Calculated properties

When SnAg3 (Pmmn) is measured, the formation enthalpy is -16.8 kJ/mol (298 K). We ran MACE-MPA-0 (machine-learned potential) on epsilon-SnAg₃ (space group Pmmn) and found that its formation energy per atom is 0.0 eV/atom. When Ta3HfC2 (space group P63/mmc) (on the lattice of Ta3AlC2) is calculated with DFT-PBE, the electronic density of states near the Fermi level (within about 0.4 eV) is 0.547 states/eV per atom. When silver bismuth oxide (AgBiO₂) (space group R3̄m) is calculated with DFT-PBE, the density is 9.108 g/cm³, the mean NN distance is 2.476 angstrom, the lattice parameter a is 3.605 angstrom, the lattice parameter c is 16.95 angstrom and the average nearest-neighbor distance at the 6-coordinate Ag site is 2.604 angstrom. We ran PBE0@PBE on a two-dimensional structure of PbSeO₃ (-0.75% in-plane biaxial strain) and found that its conduction band minimum below the vacuum level is 1.5 eV. We ran PET-OMAD-S (machine-learned potential) on lead germanide (PbGe) (space group F4̄3m) and found that its mean atomic volume is 32 A^3/atom. When the Ta-Co-Cu-Sn compound Ta₂CoCuSn₂ (space group P3m1) is calculated with DFT-PBEsol, the mean atomic volume is 16 A^3/atom. As measured, PbFe0.5Nb0.5O3 (perovskite, Cm) has a band gap of 2.55 eV (powder, UV-Vis spectroscopy). We ran PBEsol+U on lead iron niobium oxide (Pb₂FeNbO₆) (space group Fm3̄m) (spin-restricted) and found that its calculated energy gap is 0.0 eV. We ran PBE+D2 on ordered Si₀.₆₂₅Ge₀.₃₇₅ (space group P4̄3m) (at p = 0.5 GPa) and found that its mean atomic volume is 21 A^3/atom. We ran PET-OMat-S+D3(BJ) (machine-learned potential) on alpha-quartz SiO2 (space group P3221) (+3% biaxial strain in the (0001) plane, other dimensions held) and found that its E_strain is 6.951 meV per atom and its mean in-plane stress (negative in compression) is 2.792 GPa. We ran DFT-PBE on a two-dimensional structure of ordered As₂S₁.₅Se₁.₅ (+1% in-plane biaxial strain) (remark: doubtful) and found that its E_vac − E_VBM is 5.3 eV. When Sn₃S₂Se₄ (space group P3m1) (uniaxial [11̄00] strain of +1.5%, laterally clamped) is calculated with r2SCAN+D3(BJ), the calculated energy gap is 0.9 eV. We ran DFT-PBE on Li₄GeO₄ (space group P1̄) (constrained to the Li₄SiO₄ lattice) and found that its calculated energy gap is 4.2 eV. We ran TPSS on rhombohedral FeBiO₃ (+2.25% equibiaxial strain in (0001)) (remark: doubtful) and found that its conduction-band effective mass is 5.02 m_e. In experiments on Fe3Se4 (monoclinic, pseudo NiAs type, C2/m), the ordered moment is 2.27 μB (powder, for Fe, 4.2 K, Fe(2) site, 4(i), neutron diffraction). We ran DFT-r2SCAN on monoclinic Fe₃Se₄ (opposite spins on successive (010) layers) and found that its electronic density of states near the Fermi level (within about 0.4 eV) is 0.693 states/eV per atom and its max. atomic spin moment m_s is 3.059 μ_B. We ran PBE0@PBE on Sn3GeSi2N8 (space group Pm) (+2% biaxial strain in the (001) plane) and found that its calculated energy gap is 2.9 eV. When NbCrCSi (space group R3m) (+2% equibiaxial strain in (0001)) is calculated with WC, the net spin moment is 0.1 Bohr magnetons per atom.